DFT results

Crystal & Space group & System & experiment & Functional & Remark & Result \\
\hline
RhMg$_2$Sr & Cmcm & (001) surface, d$_{slab}$ = 12.0 Å & - & r2SCAN+SOC & - & γ$_{surf}$ 0.76 J/m^2 \\
K$_2$RbCsOI$_2$ & I4mm & neutral Cs-on-Rb antisite defect (Cs$_{Rb}$), pure-element reservoirs, 35-atom supercell & - & DFT-r2SCAN & - & defect formation energy -0.11 eV \\
BiAlSr$_2$O$_6$ & P2$_1$/c & Sn substitutional on Al (Sn$_{Al}$), 1 of 4 replaced & - & DFT-r2SCAN & - & computed largest gap near E$_F$ 2.398 eV; computed gap between the highest occupied and lowest unoccupied levels 0.000 eV \\
NiPdCo & P3m1 & Au substitutional on Pd (Au$_{Pd}$) (site 1 of 4), 25% Au doping & - & DFT-r2SCAN & - & spin polarisation in the vicinity of the Fermi level -68.27 %; maximum atom-resolved spin moment 2.103 μ_B \\
Bi$_4$GaIn$_3$Ba$_4$ & P3m1 & - & - & DFT-PBEsol & - & ΔH$_f$ -0.63 eV per atom \\
SnSi2Ge3 & P-4m2 & neutral Si vacancy (site 2 of 2), 24-atom cell, from the pure elements & - & r2SCAN+rVV10 & doubtful: it includes the strain energy of another functional's geometry & defect formation energy 1.85 eV \\
CoSrNa$_2$O$_4$ & I$\bar{4}$ & (100) surface, d$_{slab}$ = 14.2 Å & - & r2SCAN+rVV10 & - & electron affinity (EA) 4.90 eV \\
YSc2PtGa3Ge2 & Amm2 & (010) surface, 11.9 Å film & - & r2SCAN+SOC & - & workfunction 3.54 eV \\
Zr2TaSnSe8 & Pm & sheet, 1 layer & - & rVV10 & - & ΔH$_f$ -0.79 eV per atom \\
SrH2PbO2Br2 & Cm & - & - & DFT-PBEsol & without LO-TO splitting & highest Γ-point phonon frequency 3605 1/cm \\
Al$_8$Hf$_3$Sc & Cm & Cd substitutional on Al (Cd$_{Al}$) (site 2 of 4), 1 of 24 replaced & - & DFT-PBEsol & - & energy of substitution 0.71 eV \\
Ti12Al4C7P & Pm & close pair & - & PET-OMat-S (machine-learned potential) & - & pair interaction energy E$_{int}$ (negative values indicate attraction) -0.453 eV \\
Mg2Pb3S3Se2 & R-3m & (11-20) surface, 4.0 Å film & - & DFT-HSE06 & - & average nearest-neighbour interatomic distance 2.575 Å; film thickness measured between the outermost atomic centers 2.116 Å; minimum interatomic distance 2.459 Å \\
Cu$_5$AgNi & R3m & (11$\bar{2}$0) surface, d$_{slab}$ = 3.9 Å & - & DFT-r2SCAN & - & maximum atom-resolved spin moment 0.768 μ_B \\
Sn$_2$Zn$_3$Au$_2$ & P6$_3$/mmc & Cd substitutional on Au (Cd$_{Au}$) (11-fold site), 1 of 12 replaced & - & DFT-r2SCAN & - & N(E) within ~0.4 eV of E$_F$ 0.311 states/eV per atom \\
Ca2Mg3Ag & P63/mmc & - & - & DFT-HSE06 & - & N(E) within ~0.4 eV of E$_F$ 0.522 states/eV per atom \\
Nb$_3$Ti$_5$C$_2$N$_6$ & Pm & - & - & DFT-r2SCAN & - & N(E) within ~0.4 eV of E$_F$ 0.385 states/eV per atom \\
H2HgNBr & Pmma & - & - & r2SCAN+D3(BJ) & - & cell volume per atom 16.5 Å³/atom \\
LaSF (lanthanum fluorosulfide) & P6$_3$/mmc & neutral S interstitial (S$_{i}$), pure-element reservoirs, 24-atom supercell & - & DFT-PBEsol & - & defect formation energy 1.88 eV \\
Ti$_2$MgCaO$_6$ & R3 & - & - & PBEsol+DMFT & - & max. long-lived d moment (PM state) 0.000 μ_B; largest instantaneous d-shell magnetic moment 1.172 μ_B \\
Sn$_4$CuAuPd$_2$ & - & (10-10) film, thickness ≈ 11 Å, In substituted for the outermost Sn & - & HISS+SOC & doubtful & N(E) within ~0.2 eV of E$_F$ 0.310 states/eV per atom \\
GaNiFeMn & F$\bar{4}$3m & - & saturation moment per atom = 0.8625 μB (5 K, SQUID magnetometry) & PBEsol+SOC & - & net magnetic moment μ 1.00 μB per atom \\
La$_2$CaO$_2$ & I4/mmm & - & - & DFT (LDA) & - & frequency of the lowest Γ-point optical mode (negative values denote imaginary frequencies) 68.31 1/cm \\
ZnCd$_4$SeTe$_4$ & I$\bar{4}$m2 & (100) surface, d$_{slab}$ = 6.7 Å & - & DFT-HSE06 & - & average nearest-neighbour interatomic distance 2.698 Å; film thickness measured between the outermost atomic centers 5.019 Å; minimum interatomic distance 2.618 Å \\
Mo$_3$Nb$_2$Ti & Amm2 & (010) surface, d$_{slab}$ = 9.1 Å & - & AM05 & - & N(E) within ~0.2 eV of E$_F$ 1.043 states/eV per atom \\
RbMgAgTe2 & I-4m2 & (100) surface, 11.2 Å film & - & HISS+SOC & - & E$_{vac}$ − E$_{VBM}$ 4.44 eV \\
CoRh$_3$La$_8$ & R$\bar{3}$m & neutral vacant La site (Va$_{La}$) (next to 3 Rh), supercell of 24 atoms & - & PBEsol+DMFT & - & max. long-lived d moment (PM state) 0.029 μ_B; largest instantaneous d-shell magnetic moment 1.404 μ_B \\
CaPd4P2 & P42/mnm & (001) surface, 7.4 Å film & - & r2SCAN+D3(BJ) & - & γ$_{surf}$ 1.73 J/m^2 \\
Co21B6Sn2 & Fm-3m & Pt substituting for Co (12-fold site), 1 in 21 & - & DFT-r2SCAN & doubtful & energy of substitution -0.11 eV \\
CmCl$_3$ & P6$_3$/m & (10$\bar{1}$0) surface, d$_{slab}$ = 6.4 Å & - & DFT-r2SCAN & - & E$_{vac}$ − E$_{VBM}$ 7.98 eV \\
Li$_3$NbO$_4$ (lithium orthoniobate) & I4/mmm & - & Li3NbO4 (C2/m): volume = 9.39 Å³/atom (20 K, diffraction) & r2SCAN+D3(BJ) & - & cell volume per atom 8.7 Å³/atom \\
Ni3In & Pm-3m & Ru substituting for In, 25% Ru & - & DFT (LDA) & - & N(E) within ~0.4 eV of E$_F$ 1.216 states/eV per atom; spin polarisation in the vicinity of the Fermi level -6.55 %; net μ$_{spin}$ per cell 2.102 μ_B; maximum atom-resolved spin moment 0.554 μ_B \\